## MgSnO2 (space group Pm), on the lattice of CdSnO2
rev-vdW-DF2 results
conduction-band effective mass: 0.47 mₑ

## orthorhombic HfZr2TiO8 (space group No. 21), biaxial ε∥ = -1%, (001) plane
PBE results
conduction-band effective mass: 0.84 mₑ

## Pb2TiSnO6 (space group P4/mmm)
r2SCAN results
calculated smallest valence-to-conduction band gap at the same k-point: 2.203 eV

## rhombohedral HfTaCN (space group No. 160)
PET-OMat-S (machine-learned potential) results
average volume per atom: 11.5 A^3/atom

## hexagonal NiAg9 (space group No. 187)
r2SCAN results
formation energy per atom: 0.09 eV/atom

## DyNi9Au2 (space group P63/mmc)
PBE results
formation energy per atom: -0.13 eV/atom

## cubic BaSrNb2O6 (space group No. 225)
r2SCAN results
isotropic Poisson ratio (VRH): 0.287
longitudinal wave velocity of the polycrystalline aggregate: 7.062 km/s
transverse wave speed cT in a polycrystalline solid: 3.862 km/s
θD from elastic constants: 538.7 K

## cubic K2CuBiBr6 (space group No. 225), under 1 GPa pressure
RPBE results
lowest q = 0 optical phonon frequency ν_opt (minus sign if imaginary): -43.52 1/cm

## GaTe, two-dimensional crystal, uniaxial strain εyy = +1%, y in-plane and ⊥ shortest lattice vector
HSE06@PBE results
calculated smallest valence-to-conduction band gap at the same k-point: 2.123 eV

## orthorhombic GeTe (space group No. 62)
rVV10 results
calculated energy band gap: 0.64 eV
measured: GeTe (distorted rock salt, R3m): band gap = 0.6 eV

## trigonal Ru3Co2Ni (space group No. 164), with the lattice vectors of Fe3Co2Ni
PBE results
magnetic moment: 0.48 μB/atom

## cubic AlN (space group No. 216), biaxial ε∥ = +2%, (111) plane
r2SCAN results
average volume per atom: 10.8 A^3/atom
measured: unstrained AlN (P63mc): volume = 10.43 Å³/atom (diffraction)

## hexagonal GdPt5 (space group No. 191)
PBEsol results
mass density: 17.61 g cm⁻³
average nearest-neighbour interatomic distance: 2.726 angstrom
cell parameter a: 5.297 angstrom
lattice parameter c: 4.394 angstrom
⟨d⟩ from the Gd site to its 18 NNs: 3.314 angstrom

## PbI2, two-dimensional crystal
PBEsol results
electron affinity: 3.87 eV

## triclinic HFeO2 (space group No. 2)
r²SCANh results
magnetic moment: 0.00 μB/atom

## cubic Na3SbO4 (space group No. 218)
HSE06@PBE results
calculated smallest valence-to-conduction band gap at the same k-point: 4.106 eV